Computed values

vanadium(V) sulfide [P2_1/m]; PET-MAD-S 1.6+D3(BJ) (machine-learned potential); cell volume per atom: 19.9 Å³ per atom
InGaS2 [Cm]; rev-vdW-DF2; cell volume per atom: 22.2 Å³ per atom
Sn2BiSbS5 [R3m]; r2SCAN+rVV10; cell volume per atom: 25.8 Å³ per atom
MoTa2V3C3 [P3m1]; PET-OMat-S (machine-learned potential); cell volume per atom: 12.2 Å³ per atom
Cs2HgTe [Fm-3m]; GGA-PBEsol; cell volume per atom: 42.6 Å³ per atom
diniobium pentoxide [C2/m]; r²SCAN; cell volume per atom: 17.4 Å³ per atom; vs expt.: volume = 14.64 Å³/atom (diffraction)
Sr6S5Se [C2/m], +1.5% (001) biaxial strain; r2SCAN+D3(BJ)-ATM; cell volume per atom: 28.2 Å³ per atom
mercury(II) telluride [F-43m], uniaxial strain ε = +1% along [111]; PET-OMAD-S+D3(BJ) (machine-learned potential); cell volume per atom: 33.4 Å³ per atom; vs expt.: unstrained HgTe (F-43m): volume = 34.01 Å³/atom (diffraction)
BeHg3S2Se2 [Fmm2], +2% (001) biaxial strain; r²SCAN; cell volume per atom: 24.3 Å³ per atom
RuRh4Ti5 [P4/mmm]; PET-OMat-S (machine-learned potential); cell volume per atom: 14.9 Å³ per atom
HfTi3N2 [Imma]; PET-MAD-S 1.6 (machine-learned potential); cell volume per atom: 13.1 Å³ per atom
Ni8Sn [I4/mmm]; SOGGA; cell volume per atom: 11.2 Å³ per atom
chalcopyrite silver aluminum ditelluride, +0.8% (110) biaxial strain; MACE-MPA-0+D3(BJ) (machine-learned potential); cell volume per atom: 30.4 Å³ per atom; vs expt.: unstrained AgAlTe2 (I-42d): volume = 29.31 Å³/atom (diffraction)
InGa4PAs4 [R3m], +1.5% biaxial strain in the (0001) plane; r2SCAN+D4; cell volume per atom: 23.6 Å³ per atom
FeGa2Te4 [P-42m], -1.2% uniaxial strain along [001]; r²SCAN (remark: not the ground state); cell volume per atom: 30.6 Å³ per atom
Li4RaSb2 [R-3m], +0.5% (0001) biaxial strain; PET-MAD-S 1.6 (machine-learned potential); cell volume per atom: 26.1 Å³ per atom
bismuth oxytelluride [I4/mmm]; TM; cell volume per atom: 20.0 Å³ per atom
RuCuAl6 [Fm-3m]; SCAN; cell volume per atom: 14.1 Å³ per atom
TaMo2AlB8 [P6/mmm]; GGA-PBEsol; cell volume per atom: 8.7 Å³ per atom
CuBiW2O8 [P1], +0.5% (001) biaxial strain; PET-MAD-S 1.6 (machine-learned potential); cell volume per atom: 13.4 Å³ per atom; vs expt.: unstrained CuBiW2O8 (P1): volume = 13.12 Å³/atom (diffraction)
HfNb5Pd2 [Immm], +2% (100) biaxial strain; r²SCAN; cell volume per atom: 17.7 Å³ per atom
LaScO2 [R-3m], at a pressure of 12 GPa; SevenNet-0 (machine-learned potential); cell volume per atom: 17.8 Å³ per atom
LaAuGa6 [P4/mmm], +2% biaxial strain in the (100) plane; r2SCAN-L; cell volume per atom: 20.3 Å³ per atom
Ba4N2HCl [R-3m]; HSE06; cell volume per atom: 25.8 Å³ per atom